Computed values

HgBa2P2 (space group Cmc21) | PET-OMAD-S (machine-learned potential) | GH: 20.36 GPa | Young's modulus (Voigt–Reuss–Hill average): 51.68 GPa | Hill-averaged Poisson ratio: 0.269 | longitudinal wave speed cL in a polycrystal: 3.272 km/s | polycrystalline transverse sound velocity: 1.839 km/s | Debye temperature (elastic): 196.9 K
Lu2MoWN6 (space group R3) | r2SCAN+rVV10 (remark: doubtful) | hole effective mass mh* harmonically averaged over directions: 0.931 m_0
CoCr (space group Pnma), under an applied pressure of 10 GPa | SOGGA11 | atomic volume: 10.9 Å³/atom
Ga2MgSe2S2 (space group C2), with the lattice vectors of MgAl2Se2S2 | MS2 | calculated smallest valence-to-conduction band gap at the same k-point: 2.128 eV
Pb4Sn2S3Se3 (space group Cm) | HSE06@PBE (remark: doubtful: the gap is so narrow that the bands may be crossed or inverted) | calculated smallest valence-to-conduction band gap at the same k-point: 0.156 eV
orthorhombic-I zirconia (space group Pbca) | GW (G0W0 from r2SCAN) | calculated smallest valence-to-conduction band gap at the same k-point: 5.455 eV; vs measured: ZrO2 (monoclinic, P21/c): smallest direct gap = 5.3 eV (electron energy loss spectroscopy)
CdAg2GeTe3Se (space group Cm) | r2SCAN meta-GGA | GH: 14.09 GPa | Young's modulus (Voigt–Reuss–Hill average): 38.18 GPa | Hill-averaged Poisson ratio: 0.355 | longitudinal wave speed cL in a polycrystal: 3.280 km/s | polycrystalline transverse sound velocity: 1.554 km/s
IrPd2 (space group I4/mmm), at 12 GPa | GGA-PBEsol | electronic DOS in a window of about ±0.2 eV centered on the Fermi energy: 1.666 states/eV per atom | mean carrier speed at the Fermi energy: 3.429 10⁵ m/s
Cu2YAl (space group Fm-3m) | GGA-PBEsol | density: 6.215 g/cm3 | average nearest-neighbor distance: 2.763 Å | cell length a: 6.380 Å | average distance from the Cu site to its 8 nearest neighbors: 2.763 Å
HgAg2SiSeTe3 (space group Cm) | PET-MAD-S 1.6+D3(BJ) (machine-learned potential) | lowest ω_opt(Γ) (< 0 if imaginary): 20.22 cm-1
Ba6MgPbO2 (space group Fm-3m), +2% biaxial strain in the (001) plane, other dimensions held | r2SCAN meta-GGA | average nearest-neighbor distance: 3.027 Å | shortest bond length from Ba to its first coordination sphere: 2.768 Å | longest Ba–neighbour distance in the first coordination sphere: 2.823 Å
C8H6Se2 (space group P21/c), under an applied pressure of 4 GPa | r2SCAN+D3(BJ) (remark: doubtful: two programs disagree under rVV10) | conduction-band effective mass: 1.51 m_0
Bi2Se2Te (space group R3m) | PET-OMAD-S+D3(BJ) (machine-learned potential) | GH: 20.80 GPa | Young's modulus (Voigt–Reuss–Hill average): 54.23 GPa | E − E(Pm): -30.27 meV/atom | Hill-averaged Poisson ratio: 0.304
Pt2NiCo21 (space group Immm), under an applied pressure of 3 GPa | SevenNet-0 (machine-learned potential) | atomic volume: 11.1 Å³/atom
RuO4 (ruthenium tetroxide) (space group C2/c) | evGW0@r2SCAN | calculated smallest valence-to-conduction band gap at the same k-point: 5.274 eV
TiSnS2Se2 (space group P-3m1) | r2SCAN+D3(BJ) | E_f: -0.94 eV/atom
BeNaAs (space group P63/mmc) | DFT-LDA | atomic volume: 17.7 Å³/atom; vs measured: volume = 18.85 Å³/atom (diffraction)
Ag2Ta5W (space group P-4m2) | MACE-MPA-0 (machine-learned potential) | E_f: 0.29 eV/atom
Pd3IrZr2Si4 (space group P-4m2) | PET-OMat-S (machine-learned potential) | lowest ω_opt(Γ) (< 0 if imaginary): 64.00 cm-1
C6H12N2PdS4 (space group P-1), at 3 GPa | HSE06+D3 | calculated smallest valence-to-conduction band gap at the same k-point: 3.474 eV
BeCu2GeSe4 (space group Ama2) | GGA-PBEsol | density: 5.362 g/cm3 | average nearest-neighbor distance: 2.285 Å | cell length a: 7.757 Å | cell length b: 7.748 Å | unit cell dimension c: 10.81 Å | average distance from the Cu site to its 4 nearest neighbors: 2.374 Å
orthorhombic sodium tetrafluoroborate | DFT-LDA | atomic volume: 11.0 Å³/atom; vs measured: volume = 12.11 Å³/atom (diffraction)
Sr2SnO4 (space group P42/ncm), +3.6% biaxial strain in the (001) plane, other dimensions held | r2SCAN meta-GGA (remark: doubtful) | hole effective mass mh* harmonically averaged over directions: 8.541 m_0
Pb4MgSe3Te2 (space group R-3m) | GGA-PBEsol | atomic volume: 28.7 Å³/atom
WZr8 (space group I4/mmm), (001)-plane biaxial strain: +1% | PET-MAD-S 1.6 (machine-learned potential) | atomic volume: 22.5 Å³/atom
ordered Rb3OCl0.5Br0.5 (space group Cmmm) | WC | atomic volume: 31.3 Å³/atom
BiNbO4 (bismuth niobate) (space group Cmc21), under uniaxial strain of -1% in the [100] direction | PET-OMat-S (machine-learned potential) | atomic volume: 14.7 Å³/atom; vs measured: unstrained BiNbO4 (P-1): volume = 13.55 Å³/atom (diffraction)
GaAl4N5 (space group Imm2) | GGA-PBEsol | GH: 116.5 GPa | Young's modulus (Voigt–Reuss–Hill average): 292.5 GPa | Hill-averaged Poisson ratio: 0.255 | Vickers hardness predicted by an empirical model: 17.59 GPa | longitudinal wave speed cL in a polycrystal: 9.584 km/s
CaSr5O6 (space group C2/m) | MACE-MPA-0 (machine-learned potential) | atomic volume: 17.0 Å³/atom
Sn4TaS6Se4 (space group P3m1) | vdW-DF-cx | electronic DOS in a window of about ±0.4 eV centered on the Fermi energy: 0.183 states/eV per atom
SnNi6Sr2 (space group C2/m), under uniaxial strain of -0.5% in the [100] direction | GGA-PBEsol | electronic DOS in a window of about ±0.2 eV centered on the Fermi energy: 0.864 states/eV per atom | elastic strain energy: 0.069 meV/atom | uniaxial stress σ (positive in tension): -0.366 GPa
Ga8CuFeRh6 (space group I4/mmm) | GGA-PBEsol | atomic volume: 13.2 Å³/atom